Calculated properties

SrTe (strontium telluride) (space group P6$_{3}$/mmc, No. 194), under an applied pressure of 4.5 GPa | hybrid DFT (HSE06) | theoretical band gap 2.37 eV; vs observed: SrTe (Fm-3m) at ambient pressure: smallest direct gap = 3.6 eV (optical spectroscopy)
ZrHfGe$_{2}$As$_{2}$ (space group P4mm, No. 99) | DFT (r2SCAN) | theoretical band gap 0.00 eV
Nb$_{3}$CO$_{2}$ (space group Amm2, No. 38) | DFT (PBEsol) | theoretical band gap 0.00 eV
CdHgSTe (space group R3m), -2.4% biaxial strain in the (10-10) plane | hybrid DFT (HSE06) | theoretical band gap 0.00 eV
CdPo (cadmium polonide) (space group F$\bar{4}$3m, No. 216) | DFT (PBEsol) | theoretical band gap 0.00 eV
manganese tin fluoride MnSnF$_{6}$ (space group P$\bar{1}$, No. 2) | N12-SX (remark: not the ground state) | theoretical band gap 3.44 eV
strontium calcium cadmium selenide SrCa$_{4}$CdSe$_{6}$ (space group C2/m, No. 12), (010) biaxial strain, ε = -2.4% | DFT (PBEsol) | theoretical band gap 1.91 eV
Sn$_{2}$Zn$_{3}$SiP$_{6}$ (space group C2, No. 5), in the Zn$_{3}$SiGe$_{2}$P$_{6}$ lattice | hybrid DFT (HSE06) | theoretical band gap 1.65 eV
ZnCd$_{3}$SeTe$_{3}$ (space group R3m, No. 160), ε$_{biax}$ = -2.25% in the (10$\bar{1}$0) plane, all other strains zero | r²SCAN+D3(BJ)-ATM | theoretical band gap 0.97 eV
Zr-Zn-Ga compound ZrZnGa (space group F$\bar{4}$3m, No. 216), in the ZrCuGa lattice | hybrid DFT (HSE06) | theoretical band gap 0.00 eV
In4N3As (space group P3m1), -2.4% uniaxial strain along [0001] | HISS | theoretical band gap 0.00 eV
BaSbBiO$_{6}$ (space group P312, No. 149) | DFT (PBEsol) | theoretical band gap 1.87 eV